| compound | symmetry | system | method | remark | result | measured |
|---|---|---|---|---|---|---|
| LaNi2BiC | Cmcm | - | r2SCAN | - | calculated VBM–CBM gap 0.0 eV | - |
| Ag2Pd3Zn | P4/mmm | - | HISS+SOC | - | calculated VBM–CBM gap 0.0 eV | - |
| Ba2Sr3CaO6 | C2/m | - | vdW-DF-cx | doubtful: it includes the strain energy of another functional's geometry | ΔH_mix relative to SrCaO2 (P4/mmm) and BaSrO2 (P4/mmm) 0.208 meV atom⁻¹ | - |
| Co2Al2SiGe | Imma, orthorhombic | - | HSE06 | - | E_form -0.3 eV per atom | - |
| ordered YSb0.2P0.8 | Immm, orthorhombic | - | r2SCAN | - | maximum first-shell P–neighbour separation r_max 2.914 Å | - |
| CuAuSn | I4/mmm, tetragonal | +1.5% (001) biaxial strain | r2SCAN | - | lattice parameter a 4.181 Å; unit cell dimension c 12.58 Å; calculated density 11.45 g/cc; avg. NN distance rNN 2.682 Å; minimum first-shell coordination distance d_min of Cu 2.653 Å; maximum first-shell Cu–neighbour separation r_max 2.957 Å | - |
| epsilon-tantalum(III) nitride | P-62m, hexagonal | - | r²SCAN+D3(BJ)+SOC | - | mean atomic volume 11 Å3/atom | volume = 11.34 Å³/atom (diffraction) |
| Pb4S2SeTe | P4mm, tetragonal | ε_[100] = +3%, uniaxial | HSE06 | - | mean atomic volume 30 Å3/atom | - |
| NbTa4Mo | P3m1, trigonal | - | HSE06 | doubtful: it includes the strain energy of another functional's geometry | E_form -0.1 eV per atom | - |
| MoPd3 | R-3m | +2.25% shear strain between [1-100] and [11-20] | r2SCAN | without LO-TO splitting | highest optical phonon frequency at Γ 233 cm^-1 | - |
| Fe3Al2Ge | P-3m1, trigonal | - | LDA | doubtful: it includes the strain energy of another functional's geometry | E_form -0.3 eV per atom | - |
| InGa2AlAs4 | Amm2, orthorhombic | ε_[100] = -1%, uniaxial | PET-OMat-S (machine-learned potential) | - | min. optical phonon freq. at Γ (imag. as negative) 38.59 cm^-1 | - |
| ordered CdS0.25Te0.75 | P3m1, trigonal | - | MS1 | - | calculated VBM–CBM gap 0.6 eV | - |
| ordered W0.5Mo2.5Pt | P-4m2, tetragonal | - | BEEF-vdW | - | calculated VBM–CBM gap 0.0 eV | - |
| zirconium monosulfide | P-62m, hexagonal | - | r2SCAN | without LO-TO splitting | highest optical phonon frequency at Γ 376 cm^-1 | - |
| Co3PdMn4 | Im-3m, cubic | lattice parameters set to Co3NiMn4 values | r2SCAN | - | min. optical phonon freq. at Γ (imag. as negative) 158.2 cm^-1 | - |
| InGaPAs | P222_1, orthorhombic | - | HSE06 | doubtful: it includes the strain energy of another functional's geometry | E_form -0.4 eV per atom | - |
| ScGaAl2N4 | Pm, monoclinic | -1.5% (100) biaxial strain | r2SCAN | - | lattice parameter a 5.146 Å; b 3.175 Å; unit cell dimension c 5.580 Å; calculated density 4.092 g/cc; avg. NN distance rNN 1.904 Å; minimum first-shell coordination distance d_min of N 1.838 Å | - |
| ZnGa3N4 | P-43m | - | HSE06 | - | mean atomic volume 12 Å3/atom | - |
| LiO2Cl | Cmcm, orthorhombic | under 2 GPa pressure | rev-vdW-DF2 | doubtful: the differences between the cells may be largely numerical noise or rounding | min. optical phonon freq. at Γ (imag. as negative) 48.36 cm^-1 | - |
| SrNiAu2 | R3m | - | PET-OMat-S (machine-learned potential) | without LO-TO splitting | highest optical phonon frequency at Γ 187 cm^-1 | - |
| KGeO6I | P312 | - | r2SCAN | - | calculated density 4.196 g/cc; avg. NN distance rNN 1.987 Å; lattice parameter a 5.028 Å; unit cell dimension c 6.048 Å; mean distance between the potassium site and the 6 closest atoms 2.739 Å | - |
| AgSc2In | P4/mmm, tetragonal | lattice parameters set to MgSc2In values | HSE06 | - | electronic DOS in a window of about ±0.2 eV centered on the Fermi energy 0.508 states/eV per atom; average band velocity magnitude at EF 5.767 10⁵ m/s | - |
| Mg3Se2Te | Imm2, orthorhombic | - | r2SCAN | - | calculated VBM–CBM gap 2.7 eV | - |
| Cd2MgZn3Te6 | P1, triclinic | - | r2SCAN | - | E_form -0.6 eV per atom | - |
| barium metaniobate | Pbam, orthorhombic | - | MACE-MPA-0 (machine-learned potential) | - | E_form -2.9 eV per atom | - |
| ZrGa2In | P4/mmm, tetragonal | - | MS-B86bl | - | mean atomic volume 19 Å3/atom | - |
| Sn3Si2 | Imm2 | +1% uniaxial strain along [010] | GFN1-xTB (tight binding) | without LO-TO splitting | highest optical phonon frequency at Γ 427 cm^-1 | - |
| CaScCu2Pb2 | P-3m1, trigonal | +0.5% (0001) biaxial strain | r2SCAN | - | mean atomic volume 22 Å3/atom | - |
| cuprous aluminum tetrabromide | I-4, tetragonal | - | LDA+U | - | min. optical phonon freq. at Γ (imag. as negative) 51.31 cm^-1 | - |
| MgZr4Ag | P4/mmm, tetragonal | - | LDA | - | mean atomic volume 21 Å3/atom | - |
| Hg3Sb2AsP3 | Cm, monoclinic | - | vdW-DF3-opt2 | - | electronic DOS in a window of about ±0.4 eV centered on the Fermi energy 0.109 states/eV per atom | - |